Computed values

With HSE06, we obtain for HgGeSe (Pmn21, no. 31) a theoretical band gap of 0.00 eV. With HSE06, we obtain for LaNiCuGa (R3m, no. 160) a theoretical band gap of 0.00 eV. Calculations on ThCr2Si2-type SrCo2Si2 (I4/mmm) with OFR2 yield a theoretical band gap of 0.00 eV. With r2SCAN, we obtain for the (110) surface of HfAuCuIn (F-43m) (4.6 Å film) a theoretical band gap of 0.00 eV. Calculations on NiCu2 (P-3m1, no. 164) with MS-B86bl yield a theoretical band gap of 0.00 eV. Calculations on a thin (101)-oriented layer of V8Sn (thickness ≈ 12 Å, indexed as {310} in the underlying cubic cell, Ge substituted for the outermost Sn) with HSE06 yield a theoretical band gap of 0.00 eV. With HISS, we obtain for the Y2ZnAl (110) surface (Fm-3m, no. 225) (5.0 Å thick layer) a theoretical band gap of 0.00 eV. With vdW-DF-C09, we obtain for ordered Zn0.5Cd1.5TaN3 (C2/m, no. 12) a theoretical band gap of 0.94 eV. Experimentally, LiAg3Ru2O6 (C2/m) has a band gap of 0.1 eV (powder, optical conductivity). With LDA, we obtain for LiAg3Ru2O6 (C2/m, no. 12) a theoretical band gap of 0.00 eV. Calculations on a thin (110)-oriented layer of TiRu2Ni3Al4 (t ≈ 8 Å, outermost Al atoms replaced with Pt) with HSE12s yield a theoretical band gap of 0.00 eV. Measurements on bulk TlCl (Pm-3m) find a band gap of 3.2 eV (single crystal, luminescence excitation spectra). Calculations on the thallium(I) chloride (001) surface (Fm-3m, no. 225) (12.7 Å thick layer) with TASK yield a theoretical band gap of 5.06 eV. With r2SCAN+rVV10, we obtain for the Hf2Sb (001) surface (I4/mmm, no. 139) (14.2 Å thick layer) a theoretical band gap of 0.00 eV. Calculations on CsRbV2N4 (F-43m) with HSEsol yield a theoretical band gap of 1.26 eV. Calculations on the (10-10) surface of Mg2Ga (P-62m) (13.4 Å film) with HSE06 yield a theoretical band gap of 0.00 eV. Calculations on the (010) surface of MnPt3Cu (Cmcm) (9.2 Å film) with r2SCAN+rVV10 (remark: not the ground state) yield a theoretical band gap of 0.00 eV. With PBEsol, we obtain for the (11-20) surface of MnRh3Ga2 (P-3m1) (4.2 Å film) a theoretical band gap of 0.00 eV.